r2SCAN meta-GGA predicts that FeOCl in #59 has a formation energy of -1.43 eV/atom. In experiments on FeOCl (Pmmn), the formation enthalpy is -99.1 kcal/mol (298 K).
vdW-DF3-opt2 gives zircon-type LuPO4 in I41/amd a formation energy of -3.15 eV/atom. Measurements on it find a formation enthalpy of -1956 kJ/mol (powder, 298.15 K, oxide-melt solution calorimetry).
rev-vdW-DF2 predicts that NaInO2 in R-3m has a formation energy of -1.77 eV/atom.
rVV10 predicts that CaAlSiN3 in Cc has a formation energy of -1.40 eV/atom.
MS2 gives the Ni-Zr-Al compound Ni₂ZrAl in #225 a formation energy of -0.57 eV/atom.
rVV10 gives lanthanum nickel carbide (LaNiC₂) in #38 a formation energy of -0.25 eV/atom.
PBE+D3 predicts that strontium indium oxide (SrIn₂O₄) in #62 has a formation energy of -2.05 eV/atom.
BEEF-vdW gives Zr2SnC MAX phase in P63/mmc a formation energy of -0.78 eV/atom.
BLYP gives neodymium nickel boride (Nd₃Ni₁₃B₂) in #191 a formation energy of -0.39 eV/atom.
r²SCANh predicts that lead tantalum selenide (PbTaSe₂) in #187 has a formation energy of -0.80 eV/atom.
r²SCAN+rVV10 gives rock-salt YbS in #225 a formation energy of -2.51 eV/atom. In the lab, YbS (Fm-3m) shows a formation enthalpy of -97.9 kcal/mol (298 K).
MACE-MPA-0 (a learned potential that was trained on PBE), at its own relaxed structure and not DFT's gives cubic TiCaO₃ a formation energy of -3.02 eV/atom. Experimentally, TiCaO3 (Pnma) has a formation enthalpy of -1660.6 kJ/mol (298 K).